Calculated properties

compound & symmetry & case & functional & remark & result & measured \\
\hline
HgSnS & P-1 & neutral Hg-on-Sn antisite, 36-atom cell & PBEsol & - & avg. 1NN radial relaxation around the defect (+ outward, − inward) 0.125 Å; maximum displacement of a host atom from its unrelaxed position 0.308 Å & - \\
TaMo2MnRu2 & I4/mmm & - & HISS & - & calculated VBM–CBM gap 0.00 eV & - \\
Sr4PtAg & P4/mmm & neutral interstitial platinum, 24-atom cell & SG4 & - & density of states within about 0.4 eV of the Fermi energy 0.574 states/eV per atom & - \\
(111) L12 Ag3In surface & - & 4.8 Å film & BEEF-vdW & - & E_vac − EF 4.36 eV & - \\
BaMn2C2 & I4/mmm & - & PBEsol & - & enthalpy of formation -0.12 eV per atom & - \\
Ca3IrAl3Si2 & - & slab model of the (10-10) surface, about 12 Å thick (on the ordered crystal's own axes), with Mg for the outermost Ca & v2-sregTM & - & E_vac − EF 4.07 eV & - \\
Ru2RhCoAl4 & R3m & - & SevenNet-0 (machine-learned potential) & - & enthalpy of formation -0.80 eV per atom & - \\
Sr4Ca6PdIr3 & P1 & - & r2SCAN & - & average bond length from Pd to its 9 closest atoms 3.245 Å & - \\
Fe2Co5Ni3 & P3m1 & platinum substitutional on cobalt (site 5 of 5), 20% Pt & PBEsol & - & a 2.530 Å; c 20.23 Å; mean dopant–neighbour distance over the 12 closest atoms 2.590 Å; ΔV_atom/V_atom 7.217 % & - \\
La2Pd4Pt2Ga & C2/m & - & MACE-MPA-0 (machine-learned potential) & - & polycrystalline shear modulus in the Voigt-Reuss-Hill approximation 34.55 GPa; aggregate Young's modulus Y (VRH) 93.85 GPa; highest Γ-point phonon frequency of the simulation cell 240.3 cm-1; ΔE_mix vs. C2/m La2Pt6Ga and C2/m La2Pd6Ga -9.145 meV/atom; Voigt-Reuss-Hill Poisson ratio ν_VRH 0.358; longitudinal sound velocity vl (polycrystalline) 3.775 km/s & - \\
Hf3PdNi2Al3 & P-62m & (10-10) surface, 18.0 Å film & r2SCAN+rVV10 & - & density of states within about 0.2 eV of the Fermi energy 0.466 states/eV per atom & - \\
ScSe2 & - & slab model of the (001) surface, about 10 Å thick, with Te for the outermost Se & LDA & - & ionization potential (IP) 4.48 eV & - \\
Ba3Au & - & slab model of the (11-20) surface, about 14 Å thick, with Pd for the outermost Au & PBEsol & - & E_vac − EF 2.37 eV & - \\
(110) HfAs surface & Cmcm & 10.0 Å film & r2SCAN & - & average nearest-neighbour interatomic distance 2.637 Å; z_max − z_min of the slab's atomic positions 10.02 Å; minimum distance between any two atoms 2.567 Å & - \\
AlB2-type TiB2 & P6/mmm & Rh substituting for Ti, 1 in 8 & r2SCAN-L & - & substitution energy E_sub 4.01 eV & - \\
(11-20) Cd3Zn2S2Se3 surface & R3m & 6.1 Å film & HSEsol & - & calculated direct gap Eg,dir 2.605 eV & - \\
(010) TiAl5 surface & C2/m & 17.1 Å film & rev-vdW-DF2 & - & calculated VBM–CBM gap 0.00 eV & - \\
V5RuGa2 & P-4m2 & - & r2SCAN+rVV10 & - & density of states within about 0.4 eV of the Fermi energy 0.950 states/eV per atom & - \\
La2YIn3Te6 & C2/m & neutral Te interstitial, 36-atom cell & r2SCAN & - & maximum displacement of a host atom from its unrelaxed position 1.018 Å & - \\
La6BiSbO6 & Cm & - & TM & - & calculated VBM–CBM gap 0.54 eV & - \\
Ir2AuZn3 & Cmmm & neutral Ir vacancy, 24-atom cell, from the pure elements & r2SCAN & - & formation energy E_f 0.62 eV & - \\
Li2CN2 & I4/mmm & - & r2SCAN & - & a 3.643 Å; c 8.715 Å; volumetric mass density 1.548 g/cm³; average nearest-neighbour interatomic distance 1.559 Å; minimum distance between any two atoms 1.230 Å & a = 3.687, c = 8.668 Å (diffraction), density 1.51 g/cm³ (tetragonal) \\
Ba2InGa3O8 & R-3m & - & LDA & doubtful: it includes the strain energy of another functional's geometry & enthalpy of formation -2.19 eV per atom & - \\
Ba2Bi2O7 & Imma & rubidium substitutional on barium (site 2 of 2), 1 in 8 & GAM & doubtful: it includes the strain energy of another functional's geometry & substitution energy E_sub 4.14 eV & - \\